MoReS3Se (Pm), sheet, 2 layers by rSCAN -> calculated energy band gap 0.00 eV
tetragonal ordered Mg$_{0.2}$Cd$_{0.8}$Se$_{0.4}$Te$_{0.6}$ (I$\bar{4}$m2), (100)-oriented surface, 9.0 Å slab by GGA-PBEsol -> calculated energy band gap 1.38 eV
tetragonal Rb$_4$HCl$_3$ (P4/mmm), (110)-oriented surface, 16.1 Å slab by DFT-LDA -> calculated energy band gap 2.77 eV
tetragonal Sc$_2$O$_2$Se (I4/mmm) by HSE -> calculated energy band gap 1.96 eV
orthorhombic ordered Sn$_{0.5}$Ge$_{0.5}$O$_2$ (Cmmm), (100)-oriented surface, 13.1 Å slab by RPBE -> calculated energy band gap 0.71 eV
B20 RhGe, (001)-oriented surface, 12.1 Å slab by DFT-LDA -> calculated energy band gap 0.00 eV [observed: bulk RhGe (P213): band gap 0 eV (metallic, no gap)]
orthorhombic Ta$_2$O$_5$ (Pmmn) by HSE06@PBE -> calculated energy band gap 4.11 eV [observed: Ta2O5 (phase not stated): band gap 4.0 eV]
tetragonal Ti$_2$Ag (I4/mmm), (001)-oriented surface, 11.8 Å slab by DFT-LDA -> calculated energy band gap 0.00 eV
orthorhombic GaAl$_2$N$_3$ (Cmc2$_1$), (100)-oriented surface, 14.1 Å slab by HSE06@PBE -> calculated energy band gap 4.08 eV [observed: GaAl2N3 (alloy, P63mc): band gap 4.87 eV (film, optical transmittance and reflectance)]
trigonal AlYO$_3$ (P3m1), (11$\bar{2}$0)-oriented surface, 5.0 Å slab by HSE06@PBE -> calculated energy band gap 5.05 eV
monoclinic MnNbSi$_2$ (P2$_1$) by r²SCAN -> calculated energy band gap 0.00 eV
orthorhombic ordered Hf$_{0.25}$Ti$_{0.25}$Zr$_{0.5}$O$_2$ (C222) by HSE -> calculated energy band gap 4.59 eV
monoclinic ordered Na$_{0.5}$Li$_{0.5}$AgIn$_2$S$_4$ (C2) by HSE06@PBE -> calculated energy band gap 2.20 eV
4H-SiC by HSE06@PBE -> calculated energy band gap 3.19 eV [observed: band gap 3.26 eV (4H polytype)]
tetragonal SrTiO3 (I4/mcm), (100) surface, 11.1 Å film by r²SCAN -> calculated energy band gap 2.89 eV [observed: bulk SrTiO3 (perovskite, I4/mcm): band gap 3.26 eV (single crystal, 3 K, optical absorption)]
rhombohedral GeS (R3m), (11$\bar{2}$0)-oriented surface, 3.8 Å slab by HSE06@PBE -> calculated energy band gap 1.72 eV [observed: bulk GeS (orthorhombic, Pnma): band gap 1.74 eV (4.2 K)]
low cristobalite (SiO$_2$) by PW91 -> calculated energy band gap 6.96 eV [observed: SiO2 (quartz, P3121): band gap 9.0 eV (approximate)]
trigonal TiSn$_2$SiO$_8$ (P3m1) by r²SCAN -> calculated energy band gap 3.77 eV
As4S3Se3 (Cm), sheet, 1 layer by PBE0@PBE -> calculated energy band gap 2.37 eV [observed: bulk As4S3Se3 (amorphous): optical gap 2.0 eV]
In2SiGeO7 (Cm) by HSE06@PBE -> calculated energy band gap 4.24 eV
monoclinic ordered Hf$_{0.5}$Zr$_{0.5}$S$_2$ (C2/m) by PBE0@PBE -> calculated energy band gap 2.31 eV
C49 ZrSi$_2$ by r²SCAN -> calculated energy band gap 0.00 eV [observed: band gap 0 eV (metallic, no gap)]
wurtzite GaP (P6$_3$mc) by HSE06@PBE -> calculated energy band gap 2.03 eV [observed: GaP (wurtzite, P63mc): band gap 2.13 eV (nanostructure, 4 K)]
B1 CaO, (110)-oriented surface, 10.2 Å slab by PBE+D3(BJ) -> calculated energy band gap 2.21 eV [observed: bulk CaO (NaCl type, Fm-3m): band gap 7.0 eV (approximate value)]